Relaxed structures from a DFT study of interstitial Ni in As2Te3 (C2/m)

They can include metastable forms and reference structures, such as a clean host or a free molecule. Learned potentials proposed many of the starting structures, and made any amorphous part.

A periodic cell (As20NiTe30), relaxed in r2SCAN+rVV10 with forces of up to 0.19 eV/Å left:
51
Lattice="-0.8559 0 9.9521 7.3066 -10.0542 0.0239 7.3066 10.0542 0.0239" pbc="T T T"
Te 5.514 -1.968 0.282
Te 5.235 -6.022 0.427
Te 5.39 2.019 0.382
Te 5.381 6.017 0.403
Te 12.669 -0.024 0.467
As 2.849 2.137 1.317
As 3.135 -1.545 1.364
As 9.952 4.036 1.421
As 10.164 -4.008 1.477
As 10.155 -0.027 1.517
Ni 9.272 6.726 2.099
Te 7.38 -8.029 2.678
Te 7.306 8.078 2.73
Te 7.422 -4.026 2.753
Te 7.411 -0.095 2.807
Te 7.415 3.934 2.903
Te 3.563 4.003 3.42
Te 3.888 -4.128 3.512
Te 10.926 -2.068 3.471
Te 3.592 0.099 3.456
Te 10.888 1.957 3.462
As 8.363 -6.059 4.202
As 1.042 0.044 4.15
As 8.574 6.004 4.211
As 8.444 -2.062 4.294
As 8.411 1.892 4.304
As 5.1 -2.116 5.652
As 5.195 -6.078 5.811
As 12.531 0.017 5.829
As 5.388 2.032 5.816
As 5.313 6.048 5.814
Te 10.138 -4.046 6.644
Te 2.682 -2.016 6.622
Te 2.88 2.003 6.55
Te 10.049 -0.037 6.666
Te 10.027 3.966 6.715
Te 6.184 -4.027 7.219
Te 6.245 -0.065 7.233
Te 6.247 -8.09 7.322
Te 6.33 4.053 7.342
Te 6.262 8.067 7.302
As 3.635 0.065 8.435
As 3.468 -4.055 8.582
As 10.849 -1.981 8.621
As 3.629 4.08 8.574
As 10.843 2.032 8.676
Te 1.056 0.05 9.534
Te 8.368 -5.997 9.581
Te 8.213 6.013 9.624
Te 8.329 -2.029 9.655
Te 8.316 1.926 9.7

A periodic cell (As20NiTe30, charge +1, atomic moments summing to 0.7 μB), relaxed in r2SCAN+rVV10 with forces of up to 0.11 eV/Å left:
51
Lattice="-0.8559 0 9.9521 7.3066 -10.0542 0.0239 7.3066 10.0542 0.0239" pbc="T T T"
Te 5.365 -6.017 0.435
Te 5.344 -1.976 0.387
Te 5.354 1.973 0.399
Te 12.655 -0.016 0.494
Te 5.333 5.966 0.512
As 2.825 -2.019 1.445
As 2.832 2.039 1.443
As 10.043 -4.042 1.508
As 10.109 4.027 1.482
As 10.07 -0.015 1.605
Te 7.43 -8.117 2.694
Te 7.335 -4.093 2.683
Te 7.438 8.058 2.729
Te 7.422 -0.044 2.864
Te 7.5 3.968 2.947
Te 3.615 -4.048 3.398
Te 3.625 -0.014 3.391
Te 11.117 2.013 3.415
Te 10.875 -2.055 3.475
Te 3.489 4.023 3.451
As 8.27 -6.059 4.188
As 1.132 -0.022 4.229
As 8.391 -2.039 4.329
As 8.432 6.09 4.271
As 8.857 2.349 4.69
Ni 8.173 0.228 5.243
As 5.139 -2.083 5.697
As 5.193 2.078 5.73
As 5.205 -6.094 5.799
As 12.621 -0.02 5.79
As 5.323 6.048 5.852
Te 2.702 -2.022 6.611
Te 2.734 2.05 6.617
Te 10.132 -4.029 6.664
Te 9.994 4.035 6.674
Te 10.131 -0.082 6.751
Te 6.312 0.012 7.021
Te 6.203 -4.029 7.214
Te 6.251 -8.068 7.268
Te 6.276 3.992 7.298
Te 6.304 8.072 7.308
As 3.457 0.059 8.53
As 3.559 4.028 8.633
As 3.597 -3.951 8.703
As 10.84 1.972 8.723
As 10.884 -2.114 8.767
Te 8.326 -6.046 9.64
Te 1.016 0.009 9.624
Te 8.34 -2.021 9.695
Te 8.323 1.936 9.72
Te 8.339 6.012 9.686

A periodic cell (As20NiTe30, charge +3, atomic moments summing to 0.7 μB), relaxed in r2SCAN+rVV10:
51
Lattice="-0.8559 0 9.9521 7.3066 -10.0542 0.0239 7.3066 10.0542 0.0239" pbc="T T T"
Te 5.407 2.029 0.234
Te 12.761 -0.152 0.318
Te 5.187 6.015 0.325
Te 5.345 -6.047 0.411
Te 5.346 -1.961 0.401
As 9.829 -4.067 1.426
As 2.753 -1.974 1.366
As 10.112 -0.088 1.435
As 2.888 2.026 1.415
As 10.067 3.994 1.525
Ni 7.287 6.219 1.581
Te 7.128 8.556 2.261
Te 7.333 3.909 2.544
Te 7.407 -4.06 2.818
Te 7.619 0.021 2.857
Te 7.675 -8.084 2.953
Te 3.703 4.084 3.243
Te 10.911 -2.039 3.276
Te 3.936 0.039 3.304
Te 11.133 1.976 3.267
Te 3.288 -4.073 3.558
As 7.979 6.043 3.872
As 8.593 -5.971 4.335
As 8.515 -2.093 4.339
As 8.876 1.681 4.547
As 1.653 0.286 4.556
As 5.156 1.949 5.509
As 12.443 0.042 5.623
As 5.082 6.026 5.575
As 5.368 -6.023 5.71
As 5.343 -2.059 5.69
Te 9.863 0.03 6.443
Te 2.606 1.993 6.43
Te 9.897 -4.003 6.505
Te 2.843 -2.101 6.557
Te 10.159 4.012 6.621
Te 6.111 4.009 7.016
Te 6.118 8.053 7.041
Te 6.262 -8.107 7.131
Te 6.284 0.052 7.059
Te 6.36 -4.035 7.226
As 3.561 -0.155 8.462
As 10.794 -2.1 8.598
As 10.745 2.265 8.577
As 3.575 3.997 8.62
As 3.688 -3.996 8.693
Te 1.086 -0.076 9.528
Te 8.292 -6.146 9.622
Te 8.231 -1.984 9.617
Te 8.258 2.142 9.581
Te 8.334 6.052 9.683

A periodic cell (As40NiTe60, charge +2), relaxed in r2SCAN+rVV10:
101
Lattice="-14.6132 0 -0.0479 -6.4507 10.0542 -9.9761 -6.4507 -10.0542 -9.9761" pbc="T T T"
Te -14.805 -0.006 -19.715
As -17.33 -0.042 -18.618
Te -12.604 -2.012 -17.122
Te -12.637 1.972 -17.117
Te -19.879 -0.073 -17.045
Te -16.359 -2.027 -16.689
Te -23.715 0.003 -16.682
Te -16.365 1.976 -16.684
As -11.531 -4.006 -15.576
As -18.787 -2.095 -15.618
As -11.542 -0.008 -15.588
As -11.596 3.968 -15.55
As -18.641 1.679 -15.411
As -15.108 -4.023 -14.399
As -22.353 -2.011 -14.426
As -15.059 0.017 -14.445
As -22.348 2.009 -14.45
As -15.036 4.035 -14.431
Te -17.583 -0.012 -13.498
Te -10.233 -6 -13.36
Te -10.194 -1.995 -13.363
Te -10.187 1.997 -13.389
Te -10.234 6.008 -13.401
Te -17.527 -3.991 -13.335
Te -17.472 3.998 -13.333
Te -14.039 -6.066 -12.92
Te -21.306 -4.012 -12.897
Te -14.016 -1.974 -12.905
Te -21.261 0.013 -12.929
Te -13.969 2.023 -12.948
Te -21.296 4.03 -12.944
Te -13.966 6.025 -12.903
As -9.286 0.016 -11.459
As -16.666 2.226 -11.462
As -9.265 4.027 -11.452
As -9.299 8.039 -11.476
As -9.358 -8.02 -11.407
As -9.324 -4.017 -11.398
As -16.572 6.085 -11.386
As -16.587 -6.07 -11.333
As -16.613 -2.087 -11.338
Te -11.885 -8.075 -10.358
Te -19.199 -6.058 -10.352
Te -11.804 0.058 -10.399
Te -11.815 4.009 -10.365
Te -19.13 6.028 -10.355
Te -11.848 8.024 -10.377
Te -11.949 -3.994 -10.308
Te -19.182 -1.998 -10.313
Te -19.142 2.038 -10.338
Te -15.67 -8.077 -9.705
Te -8.414 -6.026 -9.667
Te -8.298 2.039 -9.717
Te -15.625 4.016 -9.684
Te -8.315 6.054 -9.75
Te -15.643 8.088 -9.708
Te -15.771 -4.069 -9.62
Te -8.42 -2.006 -9.646
Te -15.52 -0.118 -9.579
As -10.954 -1.94 -8.67
As -10.852 6.053 -8.667
As -18.224 -8.078 -8.626
As -10.943 -6.082 -8.57
As -10.813 2.074 -8.627
As -18.191 4.056 -8.591
As -18.21 8.054 -8.599
As -18.437 -4.055 -8.508
As -18.171 -0.02 -8.537
Ni -13.744 -3.837 -8.264
Te -13.935 -1.526 -7.554
Te -13.662 -6.156 -7.298
Te -13.463 6.049 -7.214
Te -6.254 -4.045 -7.062
Te -6.145 0.041 -7.109
Te -13.412 2.123 -7.076
Te -6.142 4.048 -7.132
Te -17.332 -6.049 -6.689
Te -9.888 0.026 -6.65
Te -17.241 2.026 -6.66
Te -9.905 4.065 -6.675
Te -17.25 6.055 -6.687
Te -10.206 -4.058 -6.626
Te -17.353 -2.037 -6.639
As -12.805 -4.04 -6.067
As -12.363 4.144 -5.662
As -5.071 2.045 -5.577
As -5.146 -1.974 -5.501
As -12.213 0.32 -5.469
As -15.94 -4.026 -4.489
As -15.978 0.013 -4.493
As -8.66 1.981 -4.518
As -8.635 -2.037 -4.445
As -15.938 4.029 -4.446
Te -11.165 1.997 -3.521
Te -11.072 -2.094 -3.388
Te -3.82 0.004 -3.425
Te -14.882 -2.01 -2.988
Te -7.586 -0.014 -2.977
Te -14.874 2 -2.961
As -10.226 -0.111 -1.507
Te -12.738 -0.036 -0.403

A periodic cell (As40NiTe60), relaxed in r2SCAN+rVV10:
101
Lattice="-14.6132 0 -0.0479 -6.4507 10.0542 -9.9761 -6.4507 -10.0542 -9.9761" pbc="T T T"
Te -14.819 0.005 -19.65
As -17.448 0.023 -18.496
Te -20.043 -0.099 -17.2
Te -12.663 -2.002 -17.091
Te -12.657 2.022 -17.094
Te -23.75 0 -16.661
Te -16.456 -1.995 -16.617
Te -16.393 2.031 -16.621
As -11.593 -4.03 -15.56
As -18.909 -2.003 -15.582
As -11.583 0.016 -15.569
As -11.578 4.035 -15.565
As -18.718 2.278 -15.357
Ni -19.404 0.198 -14.794
As -22.49 -2.041 -14.498
As -15.089 0.008 -14.452
As -22.479 2.047 -14.483
As -15.121 -4.021 -14.391
As -15.1 4.024 -14.39
Te -10.284 -6.04 -13.366
Te -10.288 -2.018 -13.374
Te -10.288 2.037 -13.379
Te -17.57 4.056 -13.384
Te -10.264 6.043 -13.367
Te -17.557 -4.025 -13.349
Te -17.483 -0.026 -13.275
Te -21.286 0.023 -13.097
Te -21.374 -4.022 -12.953
Te -14.036 -6.038 -12.877
Te -14.02 -2.012 -12.911
Te -14.024 2.016 -12.902
Te -21.349 4.021 -12.939
Te -14.024 6.032 -12.875
As -9.348 -8.08 -11.373
As -16.644 -6.053 -11.427
As -9.343 -4.047 -11.433
As -16.605 -2.099 -11.375
As -9.396 0.004 -11.405
As -16.619 2.048 -11.379
As -9.351 4.051 -11.41
As -16.625 6.104 -11.36
As -9.345 8.076 -11.371
Te -19.19 -6.034 -10.356
Te -19.17 -2.018 -10.367
Te -11.857 0.004 -10.353
Te -19.175 2.01 -10.363
Te -11.897 -8.047 -10.305
Te -11.878 -4.027 -10.328
Te -11.877 4.027 -10.328
Te -19.186 6.036 -10.35
Te -11.89 8.057 -10.312
Te -15.679 -8.048 -9.682
Te -8.383 -6.031 -9.681
Te -15.661 -4.058 -9.654
Te -8.372 -2.01 -9.702
Te -15.672 0.017 -9.689
Te -8.372 2.022 -9.689
Te -8.389 6.043 -9.663
Te -15.686 8.043 -9.673
Te -15.668 4.04 -9.649
As -18.228 -8.027 -8.617
As -10.927 -6.027 -8.591
As -18.227 -4.028 -8.607
As -10.883 -2.035 -8.596
As -18.225 -0.008 -8.622
As -10.88 2.047 -8.584
As -18.23 4.021 -8.612
As -10.948 6.058 -8.579
As -18.257 8.057 -8.598
Te -13.522 -1.977 -7.193
Te -13.525 1.982 -7.185
Te -13.567 5.956 -7.187
Te -13.522 -6.006 -7.125
Te -6.215 -4.015 -7.133
Te -6.223 0.001 -7.143
Te -6.226 4.021 -7.123
Te -17.307 -6.017 -6.688
Te -10.006 -4.004 -6.667
Te -17.311 -2.004 -6.683
Te -17.319 2.006 -6.672
Te -17.318 6.023 -6.67
Te -9.987 0.001 -6.641
Te -10.025 4.02 -6.647
As -12.467 -3.976 -5.671
As -12.447 0 -5.657
As -12.505 4.007 -5.68
As -5.142 -2.005 -5.617
As -5.151 2.01 -5.612
As -16.004 4.001 -4.464
As -15.974 -4.006 -4.445
As -8.665 -2.005 -4.406
As -15.986 -0.005 -4.434
As -8.664 2.005 -4.415
Te -11.106 -2.007 -3.377
Te -3.82 -0.001 -3.368
Te -11.103 2.008 -3.374
Te -14.893 -2.011 -2.929
Te -7.577 -0.002 -2.905
Te -14.904 2.007 -2.942
As -10.217 0.022 -1.455
Te -12.748 0.006 -0.378

A periodic cell (As40NiTe60, charge +1, atomic moments summing to 0.8 μB), relaxed in r2SCAN+rVV10:
101
Lattice="-14.6132 0 -0.0479 -6.4507 10.0542 -9.9761 -6.4507 -10.0542 -9.9761" pbc="T T T"
Te -14.766 -0.004 -19.649
As -17.309 -0.026 -18.563
Te -12.619 -1.996 -17.072
Te -19.907 0.012 -17.093
Te -12.635 2.022 -17.094
Te -23.708 0.021 -16.654
Te -16.383 -2.025 -16.618
Te -16.381 1.996 -16.625
As -11.532 -4 -15.564
As -18.822 -2.004 -15.579
As -11.537 0.016 -15.57
As -18.812 2.006 -15.587
As -11.577 4.049 -15.601
As -22.39 2.057 -14.462
As -22.398 -2.012 -14.449
As -15.078 -0.008 -14.375
As -15.116 4.026 -14.388
As -15.056 -4.021 -14.346
Te -17.518 -4.03 -13.38
Te -10.22 -1.99 -13.364
Te -17.541 0.007 -13.394
Te -10.211 2.041 -13.358
Te -10.214 -6.015 -13.326
Te -17.547 4.021 -13.333
Te -10.239 6.055 -13.344
Te -21.297 -4.001 -12.931
Te -21.328 0.033 -12.926
Te -14.014 1.995 -12.863
Te -21.32 4.067 -12.938
Te -14.02 6.043 -12.889
Te -13.977 -6.018 -12.809
Te -13.999 -2.011 -12.838
As -9.271 0.107 -11.499
As -9.265 -8.07 -11.423
As -16.622 -6.04 -11.398
As -9.34 -4.03 -11.407
As -16.618 -2.008 -11.407
As -16.623 2.044 -11.44
As -9.271 4.105 -11.435
As -16.617 6.055 -11.426
As -9.295 8.065 -11.42
Te -11.909 -4.099 -10.377
Te -11.85 0.078 -10.391
Te -19.165 2.031 -10.35
Te -11.842 4.083 -10.365
Te -11.815 -8.085 -10.315
Te -19.155 -6.022 -10.347
Te -19.166 -1.997 -10.346
Te -19.153 6.052 -10.34
Te -11.846 8.056 -10.319
Te -15.636 -8.016 -9.661
Te -8.307 -6.038 -9.707
Te -15.661 -3.997 -9.682
Te -8.266 -1.943 -9.707
Te -15.667 0.003 -9.682
Te -8.333 2.071 -9.688
Te -15.65 4.025 -9.703
Te -8.325 6.068 -9.679
Te -15.637 8.051 -9.682
As -10.671 -1.603 -8.651
As -18.18 -8.044 -8.61
As -10.813 -6.129 -8.63
As -18.204 -3.999 -8.616
As -18.199 0.033 -8.625
As -10.879 2.169 -8.648
As -18.19 4.039 -8.618
As -10.871 6.08 -8.593
As -18.176 8.062 -8.614
Ni -11.878 -3.384 -7.94
Te -13.711 -1.888 -7.162
Te -13.521 2.082 -7.171
Te -13.452 -5.978 -7.126
Te -6.203 -4.013 -7.138
Te -6.226 0.029 -7.123
Te -6.182 4.05 -7.111
Te -13.474 6.06 -7.139
Te -17.278 -6.008 -6.665
Te -17.286 2.024 -6.666
Te -9.967 4.021 -6.664
Te -17.249 6.042 -6.663
Te -9.785 -4.061 -6.592
Te -17.327 -1.992 -6.638
Te -10.012 0.078 -6.626
As -12.346 -3.961 -5.675
As -12.5 0.072 -5.679
As -5.167 -1.984 -5.61
As -5.125 2.026 -5.616
As -12.412 4.061 -5.632
As -15.972 -3.977 -4.484
As -15.959 0.015 -4.46
As -8.653 -2.018 -4.42
As -15.939 4.045 -4.447
As -8.566 2.029 -4.321
Te -11.075 -1.978 -3.365
Te -3.784 0.017 -3.371
Te -11.042 2.019 -3.376
Te -14.88 -1.989 -2.941
Te -14.858 2.016 -2.942
Te -7.536 0.004 -2.842
As -10.144 -0.003 -1.441
Te -12.692 0.007 -0.365

A periodic cell (As20NiTe30, charge +2), relaxed in r2SCAN+rVV10 with forces of up to 0.12 eV/Å left:
51
Lattice="-0.8559 0 9.9521 7.3066 -10.0542 0.0239 7.3066 10.0542 0.0239" pbc="T T T"
Te 5.437 -6.124 0.338
Te 12.685 -0.09 0.306
Te 5.36 6.06 0.28
Te 5.494 -2.013 0.45
Te 5.457 2.065 0.356
As 10.122 -4.089 1.241
As 10.144 -0.059 1.229
As 2.892 1.987 1.327
As 10.173 4.074 1.305
As 3.052 -1.984 1.53
Te 7.548 -8.077 2.803
Te 7.479 -4.039 2.785
Te 7.496 0.016 2.83
Te 7.599 4.027 2.885
Te 7.473 8.031 3.098
Te 10.941 -2.053 3.206
Te 3.817 -4.05 3.426
Te 3.764 0.032 3.417
Te 11.165 2.03 3.442
Te 3.761 4.032 3.414
As 8.549 -6.002 4.25
As 8.515 -2.033 4.262
As 1.304 0.064 4.345
As 8.602 1.925 4.308
As 8.676 5.952 4.411
Ni 12.827 -1.886 4.8
As 12.115 0.277 5.32
As 5.029 5.929 5.49
As 5.269 -5.978 5.717
As 5.36 1.947 5.747
As 5.293 -2.035 5.801
Te 9.955 -4.051 6.604
Te 9.846 0.005 6.597
Te 2.876 1.956 6.612
Te 2.826 -2.03 6.707
Te 10.114 4.046 6.675
Te 6.211 -8.177 6.974
Te 6.27 4.059 7.1
Te 6.24 7.904 7.15
Te 6.276 -4.038 7.312
Te 6.288 -0.037 7.319
As 11.027 -2.044 8.401
As 10.944 2.015 8.55
As 3.662 3.99 8.503
As 3.669 -4.031 8.594
As 3.661 0.014 8.599
Te 8.384 -6.145 9.528
Te 8.362 -2.033 9.537
Te 8.383 2.093 9.561
Te 1.121 -0.04 9.679
Te 8.407 6.08 9.683

A periodic cell (As40NiTe60, charge +2), relaxed in r2SCAN+rVV10:
101
Lattice="-14.6132 0 -0.0479 -6.4507 10.0542 -9.9761 -6.4507 -10.0542 -9.9761" pbc="T T T"
Te -14.764 0.004 -19.676
As -17.304 -0.001 -18.572
Te -12.595 -2.029 -17.119
Te -19.9 0.007 -17.124
Te -12.596 2.022 -17.131
Te -16.378 -2.011 -16.651
Te -23.693 0.01 -16.703
Te -16.364 2.026 -16.64
As -11.509 -4.042 -15.613
As -18.818 -2.011 -15.613
As -11.517 0.005 -15.606
As -18.812 2.023 -15.62
As -11.533 4.054 -15.637
As -22.388 -2.014 -14.461
As -15.055 0.012 -14.453
As -15.048 4.03 -14.458
As -15.062 -4.036 -14.446
As -22.364 2.017 -14.443
Te -10.234 -6.027 -13.367
Te -17.508 -4.037 -13.421
Te -10.225 -2.008 -13.407
Te -17.499 0.007 -13.432
Te -10.213 2.026 -13.401
Te -17.479 4.032 -13.41
Te -10.298 6.067 -13.357
Te -13.989 -6.038 -12.914
Te -21.309 -4.013 -12.934
Te -13.998 -2.015 -12.918
Te -21.307 -0.003 -12.937
Te -13.979 2.013 -12.927
Te -21.263 3.991 -12.949
Te -13.985 6.04 -12.9
As -16.571 -6.067 -11.498
As -9.314 -4.053 -11.467
As -16.57 -2.024 -11.523
As -9.321 0.044 -11.486
As -16.569 2.026 -11.506
As -16.539 6.054 -11.479
As -9.321 -8.047 -11.414
As -9.315 4.058 -11.426
As -9.28 8.072 -11.426
Te -19.158 -6.107 -10.476
Te -19.153 -2.004 -10.457
Te -19.151 2.059 -10.49
Te -11.834 0.012 -10.362
Te -19.118 6.028 -10.398
Te -11.83 -8.039 -10.325
Te -11.832 -4.029 -10.348
Te -11.828 4.03 -10.343
Te -11.831 8.05 -10.311
Te -15.642 -4.028 -9.755
Te -15.64 -0.012 -9.763
Te -15.612 -8.038 -9.728
Te -8.317 -6.044 -9.735
Te -8.347 -1.996 -9.707
Te -8.325 2.039 -9.74
Te -15.61 4.013 -9.744
Te -8.318 6.053 -9.701
Te -15.598 8.053 -9.706
As -18.211 -4.12 -8.787
As -18.201 -0.005 -8.794
As -18.178 4.087 -8.757
As -18.159 -8.052 -8.655
As -10.812 -1.997 -8.664
As -10.856 -6.013 -8.606
As -10.853 2.012 -8.627
As -10.858 6.045 -8.596
As -18.137 8.072 -8.628
Te -13.433 -6.011 -7.155
Te -6.197 -4.022 -7.174
Te -6.195 0.002 -7.165
Te -13.459 1.995 -7.165
Te -6.15 3.99 -7.157
Te -13.455 6.027 -7.159
Te -13.553 -1.994 -6.975
Te -17.346 -2.052 -6.879
Te -17.243 -5.994 -6.736
Te -9.915 -4.009 -6.672
Te -9.919 0.008 -6.67
Te -9.934 4.011 -6.667
Te -17.227 6.007 -6.714
Te -17.205 1.986 -6.648
As -12.384 4.014 -5.653
As -12.327 -4.037 -5.596
As -5.137 -2.008 -5.64
As -12.343 0.038 -5.609
As -5.113 1.969 -5.641
Ni -15.502 -1.825 -5.276
As -16.251 0.251 -4.67
As -8.608 1.996 -4.462
As -15.962 4.056 -4.486
As -16 -3.996 -4.389
As -8.604 -2.002 -4.449
Te -11.052 -2.022 -3.405
Te -3.942 0.014 -3.381
Te -11.046 1.994 -3.416
Te -14.876 1.967 -3.077
Te -14.747 -2.117 -2.888
Te -7.544 0.004 -2.909
As -10.119 -0.002 -1.465
Te -12.677 -0.019 -0.397

A periodic cell (As20NiTe30, charge +2), relaxed in r2SCAN+rVV10:
51
Lattice="-0.8559 0 9.9521 7.3066 -10.0542 0.0239 7.3066 10.0542 0.0239" pbc="T T T"
Te 5.405 -6.003 0.419
Te 5.411 -2.044 0.419
Te 12.687 0.022 0.429
Te 5.389 1.994 0.4
Te 5.526 6.033 0.407
As 10.32 -4.019 1.255
As 2.874 -2.059 1.416
As 10.102 0.091 1.442
As 2.804 1.911 1.425
As 10.172 4.06 1.438
Te 7.396 0.033 2.639
Te 7.412 -8.075 2.653
Te 7.392 4.037 2.72
Te 7.401 8.032 2.722
Te 7.271 -4.023 2.76
Te 3.573 -4.027 3.447
Te 3.585 0.049 3.408
Te 10.873 1.956 3.436
Te 10.942 -1.773 3.527
Te 3.646 3.787 3.511
Ni 9.762 -4.023 3.555
As 8.365 -6.068 4.244
As 8.351 -1.975 4.236
As 1.059 -0.005 4.161
As 8.347 2.008 4.178
As 8.374 6.032 4.235
As 5.379 -6.057 5.804
As 5.372 -1.989 5.801
As 5.493 6.034 5.751
As 12.66 0.023 5.882
As 5.34 1.994 5.85
Te 10.208 -4.014 6.193
Te 2.879 -1.993 6.573
Te 10.188 4.005 6.594
Te 10.158 0.021 6.739
Te 2.846 1.99 6.73
Te 6.355 -4.023 7.254
Te 6.323 4.027 7.327
Te 6.327 8.039 7.331
Te 6.338 -8.015 7.373
Te 6.331 -0.028 7.361
As 3.689 -4.025 8.577
As 10.957 -1.878 8.641
As 3.575 -0.05 8.555
As 10.874 2.057 8.576
As 3.644 3.893 8.621
Te 1.031 -0.081 9.566
Te 8.33 2.087 9.578
Te 8.436 6.028 9.648
Te 8.386 -5.994 9.679
Te 8.387 -2.053 9.671

A periodic cell (As40NiTe60, charge +2), relaxed in r2SCAN+rVV10:
101
Lattice="-14.6132 0 -0.0479 -6.4507 10.0542 -9.9761 -6.4507 -10.0542 -9.9761" pbc="T T T"
Te -14.819 -0.04 -19.676
As -17.386 0.004 -18.589
Te -12.636 1.981 -17.183
Te -12.65 -2.02 -17.138
Te -19.955 -0.008 -17.141
Te -23.738 0.005 -16.672
Te -16.415 1.977 -16.666
Te -16.44 -2.014 -16.632
As -11.583 -4.022 -15.623
As -18.882 -2.021 -15.609
As -11.593 -0.006 -15.641
As -18.87 2.012 -15.639
As -11.584 3.987 -15.598
As -15.121 -4.027 -14.432
As -22.389 -2.017 -14.397
As -15.092 -0.003 -14.393
As -22.35 2.017 -14.352
As -15.073 4.023 -14.422
Te -10.146 6.033 -13.617
Te -17.543 -4.026 -13.388
Te -17.525 4.007 -13.411
Te -10.217 -6.048 -13.341
Te -10.221 -2.013 -13.341
Te -17.537 -0.009 -13.345
Te -10.2 1.982 -13.317
Te -14.032 -6.03 -12.887
Te -21.314 -4.031 -12.891
Te -14.03 -2.018 -12.884
Te -21.302 -0.038 -12.859
Te -13.999 2.014 -12.902
Te -13.988 6.031 -12.914
Te -21.271 4.015 -12.835
As -16.573 -6.077 -11.46
As -16.579 -1.976 -11.459
As -16.604 2.028 -11.454
As -16.614 6.033 -11.466
As -9.325 -8.039 -11.418
As -9.294 -4.033 -11.381
As -9.329 -0.021 -11.423
As -9.333 3.996 -11.389
As -9.325 8.065 -11.383
Te -19.164 -6.038 -10.351
Te -19.163 -2.018 -10.358
Te -19.152 2.024 -10.39
Te -11.869 4.035 -10.356
Te -19.15 6.034 -10.373
Te -11.866 8.023 -10.358
Te -11.863 -8.036 -10.344
Te -11.852 -4.028 -10.322
Te -11.865 -0.013 -10.343
Te -15.628 -8.067 -9.718
Te -8.336 -6.025 -9.653
Te -15.611 -4.019 -9.692
Te -8.342 -2.022 -9.656
Te -15.63 0.027 -9.718
Te -8.37 2.05 -9.71
Te -15.647 4.041 -9.72
Te -15.641 8.028 -9.719
Te -8.362 6.032 -9.649
As -18.149 -4.025 -8.826
As -18.182 4.034 -8.652
As -18.181 -8.091 -8.64
As -10.878 -6.029 -8.6
As -10.882 -2.018 -8.607
As -18.18 0.051 -8.647
As -10.93 2.01 -8.614
As -10.896 6.034 -8.594
As -18.178 8.033 -8.646
Te -13.503 -6.048 -7.165
Te -13.504 -1.996 -7.172
Te -6.192 0.027 -7.22
Te -13.506 2.015 -7.171
Te -6.208 4.038 -7.17
Te -6.443 -4.021 -7.066
Te -13.519 6.033 -7.144
Te -9.967 0.038 -6.691
Te -17.301 2.006 -6.703
Te -9.99 4.026 -6.655
Te -17.288 6.03 -6.683
Te -17.185 -6.166 -6.619
Te -10.009 -4.018 -6.638
Te -17.185 -1.87 -6.617
Ni -18.594 -4.014 -6.505
As -12.422 0.004 -5.671
As -5.157 2.019 -5.68
As -12.461 -4.017 -5.646
As -5.135 -1.966 -5.628
As -12.434 4.034 -5.636
As -15.749 -4.027 -4.417
As -8.626 -2.022 -4.444
As -15.902 -0.017 -4.378
As -8.649 2.003 -4.426
As -15.929 4.011 -4.415
Te -11.074 -2.002 -3.428
Te -11.091 2.01 -3.366
Te -3.746 0.022 -3.338
Te -14.816 -2.005 -2.866
Te -7.549 -0.007 -2.933
Te -14.847 2.036 -2.876
As -10.148 -0.023 -1.475
Te -12.698 -0.016 -0.408

A periodic cell (As20NiTe30, charge +2), relaxed in r2SCAN+rVV10 with forces of up to 0.17 eV/Å left:
51
Lattice="-0.8559 0 9.9521 7.3066 -10.0542 0.0239 7.3066 10.0542 0.0239" pbc="T T T"
Te 5.332 6.032 0.339
Te 5.338 -6.069 0.418
Te 5.553 -1.939 0.35
Te 12.677 -0.081 0.431
Te 5.371 2.071 0.393
As 2.789 2.124 1.33
As 3.163 -1.594 1.363
As 10.077 3.902 1.43
As 10.102 -4.011 1.459
As 10.148 -0.055 1.481
Ni 9.276 6.675 2.083
Te 7.339 -8.033 2.659
Te 7.264 8.044 2.734
Te 7.397 -4.017 2.764
Te 7.407 -0.03 2.802
Te 7.432 4.029 2.835
Te 10.892 -2.058 3.444
Te 3.526 0.067 3.447
Te 10.883 2.046 3.438
Te 3.529 3.961 3.388
Te 3.863 -4.124 3.565
As 0.963 0.023 4.144
As 8.321 -6.064 4.203
As 8.419 -2.025 4.285
As 8.397 1.962 4.292
As 8.563 6.042 4.262
As 5.247 -6.033 5.849
As 5.27 -2.069 5.781
As 12.549 0.004 5.798
As 5.362 2.031 5.802
As 5.252 6.008 5.758
Te 10.076 -4.068 6.606
Te 2.82 -2.021 6.634
Te 10.053 0.039 6.594
Te 2.851 1.972 6.568
Te 10.082 4.013 6.783
Te 6.22 8.024 7.242
Te 6.254 -8.117 7.324
Te 6.267 -4.042 7.322
Te 6.266 0.001 7.305
Te 6.269 4.057 7.322
As 3.637 0.091 8.476
As 3.566 4.059 8.549
As 3.535 -4.055 8.625
As 10.866 -2.022 8.584
As 10.899 1.995 8.639
Te 8.302 -6.003 9.584
Te 1.044 -0.006 9.563
Te 8.241 6.015 9.612
Te 8.335 -2.003 9.682
Te 8.336 1.953 9.685
